First-principles data

[DFT-PBE] chalcopyrite copper aluminum selenide (No. 122), -1.5% (001) biaxial strain: average volume per atom = 22.0 Å^3/atom [experiment: unstrained CuAlSe2 (I-42d): volume 21.54 Å³/atom (diffraction)]
[DFT-PBE] cadmium zinc arsenide (CdZnAs4) (No. 22): average volume per atom = 24.1 Å^3/atom
[DFT-PBEsol] CuO (P42/mmc), -2.4% biaxial strain in the (001) plane: average volume per atom = 10.4 Å^3/atom [experiment: unstrained CuO (C2/c): volume 9.85 Å³/atom (diffraction)]
[MACE-MPA-0 (machine-learned potential)] Hf2SnGeO8 (No. 71): average volume per atom = 11.9 Å^3/atom
[vdW-DF] lutetium indium gallium oxide (LuIn2GaO6) (No. 146): average volume per atom = 13.2 Å^3/atom
[MS2] cubic cadmium(II) selenide (No. 216): average volume per atom = 28.5 Å^3/atom [experiment: CdSe (P63mc): volume 28.05 Å³/atom (diffraction)]
[DFT-PBE] Ta3NbWMo3 intermetallic (No. 35), +1% (001) biaxial strain: average volume per atom = 17.0 Å^3/atom
[DFT-PBE] potassium rubidium cadmium oxide (KRbCd2O3) (No. 166), external pressure of 2 GPa: average volume per atom = 25.3 Å^3/atom
[DFT-r2SCAN] rock salt zirconium(III) nitride: average volume per atom = 12.0 Å^3/atom [experiment: volume 11.99 Å³/atom (diffraction)]
[DFT-PBE] GeSiO4 (No. 5): average volume per atom = 16.2 Å^3/atom
[SevenNet-0 (machine-learned potential)] hafnium tantalum carbide (Hf6TaC7) (No. 166): average volume per atom = 12.4 Å^3/atom
[DFT (LDA)] moncheite (platinum ditelluride): average volume per atom = 23.5 Å^3/atom [experiment: volume 24.43 Å³/atom (diffraction)]
[DFT-r2SCAN] hafnium titanium vanadium nitride (HfTiVN3) (No. 107): average volume per atom = 10.1 Å^3/atom
[DFT-r2SCAN] hafnium zirconate (No. 113): average volume per atom = 12.7 Å^3/atom
[SevenNet-0 (machine-learned potential)] lanthanum bismuth scandium oxide (LaBiSc2O6) (No. 164): average volume per atom = 15.1 Å^3/atom
[DFT-PBE] cubic SrTiO3 (Pm-3m), -1% uniaxial strain along [001]: average volume per atom = 12.2 Å^3/atom [experiment: unstrained SrTiO3 (Pm-3m): volume 11.91 Å³/atom (diffraction)]